First-principles data

compound & space group & measured & theory & remark & highest-frequency Γ mode without LO–TO splitting [cm⁻¹] \\
\hline
pyrite iron(II) disulfide & Pa-3 & highest zone-centre phonon = 430 cm⁻¹ (pyrite, cubic, single crystal, 300 K, micro-Raman) & DFT (PBEsol) & without LO-TO splitting & 442 \\
rock-salt barium monoxide & Fm-3m & highest zone-centre phonon = 146 cm⁻¹ (infrared TO mode) & DFT (PBE) & without LO-TO splitting & 72 \\